Simulation summary

* SnPdZr (F4̄3m), -1% (111) biaxial strain: SCAN0 average volume per atom 20.7 Å³ per atom [observed: unstrained SnPdZr (F-43m): volume = 21.05 Å³/atom (diffraction)]
* Zn₂Pt₂Si (P3̄m1): MS1 average volume per atom 15.4 Å³ per atom
* SnZn₃S₄ (I4̄2m): HSE06 (remark: without LO-TO splitting) highest phonon wavenumber at q = 0 (without LO–TO splitting) 305 cm-1
* ordered V₂BSn₀.₅Ge₀.₅ (P6̄m2): PET-MAD-S 1.6 (machine-learned potential) formation energy per atom -0.33 eV per atom
* Fe9Ge (C2/m), at 10 GPa: r2SCAN lattice parameter a 11.98 Å, b-axis length 3.978 Å, c lattice constant 4.892 Å, density 8.513 g/cm^3, average nearest-neighbor distance 2.425 Å, minimum distance from Fe to its nearest neighbors 2.405 Å [observed: Fe0.9Ge0.1 (α solid solution, Im-3m) at ambient pressure: density = 7.97 g/cm³ (heat treated at 1000 C)]
* Ga₂YSr (Amm2), with the lattice vectors of SrCaGa₂: SCAN+rVV10 average DOS within approximately ±0.2 eV of the Fermi level 0.690 states/eV per atom, mean Fermi velocity ⟨v_F⟩ 3.582 10⁵ m/s
* GaZn₂Sc₃ (P3̄m1), under biaxial strain of +1.6% in the (0001) plane, other dimensions fixed: BLYP average DOS within approximately ±0.2 eV of the Fermi level 0.850 states/eV per atom
* InLaSeS (Pm): MACE-MPA-0 (machine-learned potential) shear modulus (VRH average) 21.37 GPa, isotropic Young's modulus in the Voigt–Reuss–Hill (VRH) scheme 55.05 GPa, polycrystalline Poisson's ratio ν (Hill average) 0.288, polycrystalline longitudinal sound velocity 3.509 km/s, transverse sound velocity v_t of the polycrystalline aggregate 1.915 km/s, Θ_D (elastic) 214.7 K